DFT results

Task: estimate the PBEsol result for orthorhombic O2 Si1 [Pna21].
Answer: calculated smallest direct gap 5.717 eV
Experiment gives O2 Si1 (P42/mnm) an optical gap of 8.75 eV (single crystal, 290 K, optical absorption threshold).

Task: estimate the HSE06+D3 result for orthorhombic O2 S1 [Aea2].
Answer: calculated smallest direct gap 5.178 eV

Q: What does HSE06 give for monoclinic Ag2 Au2 O4 Pb1 Sn1 [C2]?
A: The calculated smallest direct gap is 2.022 eV.

Task: estimate the HSE06 result for orthorhombic Ca1 Mg1 Te2 [Cmcm].
Answer: calculated smallest direct gap 2.417 eV